{"compound": "bismuth sesquioxide", "space_group": "#227", "method": "r2SCAN+rVV10, at 300 K with vibrations", "V(300 K) from r2SCAN with phonon contributions [Å^3/atom]": 17.71, "experimental value": "Bi2O3 (P-421c): volume 16.91 Å³/atom (diffraction)"}
{"compound": "La4Ti3O12", "space_group": "#148", "method": "r2SCAN, at 300 K with vibrations", "V(300 K) from r2SCAN with phonon contributions [Å^3/atom]": 12.48, "experimental value": "volume 12.33 Å³/atom (diffraction)"}